Q: What does DFT-PBE give for MnAsS (space group Pmn21)?
A: The cell volume per atom is 14.5 Å^3/atom.

As measured, O10Sr4Ti3 (I4/mmm) has a band gap of 3.39 eV (film, 49.3 nm, in the basal plane, ellipsometry and reflectivity).
Q: What does G0W0 with the Bethe-Salpeter equation (from r2SCAN) give for tetragonal O₁₀Sr₄Ti₃ (space group I4/mmm) (remark: estimated for the indirect exciton, with the direct one at 3.80 eV)?
A: The calculated optical energy gap from BSE on top of G0W0 is 3.37 eV.

Q: What does r2SCAN+rVV10 give for cubic Br₆Rb₂ScTl (space group Fm-3m)?
A: The ΔH_f is -1.74 eV atom⁻¹.

Experimentally, Ba3V2O8 (R-3m) has a volume of 15.88 Å³/atom (diffraction).
Task: estimate the DFT-r2SCAN result for rhombohedral barium orthovanadate (space group R-3m).
Answer: cell volume per atom 15.9 Å^3/atom